How well do first-principles methods describe NaLi3SiO4 (I41/a)?

Volume
- calculated, r²SCAN: 10.05 Å³/atom
- experiment: 10.20 Å³/atom (293 K, diffraction)